Simulation summary

Neutral Pd on the Ca site (Pd_{Ca}) in tetragonal Ca2Pd3AuSi4 (P-4m2) (30 atoms/cell) was studied in HSE06, where its electronic DOS in a window of about ±0.4 eV centered on the Fermi energy equals 0.355 states/eV per atom.

The (110) facet of tetragonal Hf3TaFe4 (P4/mmm) (t_film = 6.5 Å) was studied in PBEsol, where its net magnetic moment μ equals 0.18 Bohr magnetons per atom.

Within MACE-MPA-0 (machine-learned potential), the (001) facet of monoclinic Cr4Fe (C2/m) (t_film = 9.5 Å) is found to have a surface energy of 3.23 J/m^2.

Within r2SCAN, neutral interstitial F (F_{i}) in trigonal BaOsCoO6 (P312) (27 atoms/cell) is found to have a largest host-atom relaxation distance of 0.431 Å.

tetragonal La2MnRh3Sb4 (P-4m2) was studied in r2SCAN, where its electronic DOS in a window of about ±0.4 eV centered on the Fermi energy equals 0.455 states/eV per atom, its DOS spin polarization near EF equals -2.18 % and its maximum site-projected spin moment equals 4.072 Bohr magnetons.

A neutral vacant Te site (Va_{Te}) (site 1 of 3) in monoclinic Pb7S3SeTe3 (Cm) (42 atoms/cell) was studied in HSE06, where its calculated widest band gap in the vicinity of the Fermi level equals 0.482 eV and its calculated HOMO-LUMO gap equals 0.283 eV.

Within PBEsol+DMFT, cubic NbFeIrAl (F-43m) is found to have a calculated VBM–CBM gap of 0.00 eV.

Neutral Mg on the Sn site (Mg_{Sn}) in tetragonal MgAu2Sn (P4/mmm) (32 atoms/cell) was studied in PBEsol, where its electronic DOS in a window of about ±0.4 eV centered on the Fermi energy equals 0.319 states/eV per atom.

The (10-10) facet of trigonal MgSc2SnO6 (P-3m1) (t_film = 5.8 Å) was studied in HSE06, where its calculated minimum direct band gap equals 2.893 eV.

Measurements on Bi2Se3 (R-3m) find a volume of 28.38 Å³/atom (diffraction). Within LDA, Bi2Se3 (Cm) is found to have a volume of 27.8 Å3/atom.

Within r2SCAN, hexagonal Pd6Ge2Sb (P-62m) is found to have an electronic DOS in a window of about ±0.2 eV centered on the Fermi energy of 0.148 states/eV per atom.

A neutral vacant In site (Va_{In}) (next to 3 N and 1 P) in trigonal In2Al2NP3 (P3m1) (32 atoms/cell) was studied in HSE06 (remark: doubtful: the moment doesn't fit the electron count, so bands are partly filled on this k-mesh), where its calculated widest band gap in the vicinity of the Fermi level equals 0.956 eV, its calculated HOMO-LUMO gap equals 0.000 eV, its M_tot per cell equals 2 Bohr magnetons and its maximum site-projected spin moment equals 0.612 Bohr magnetons.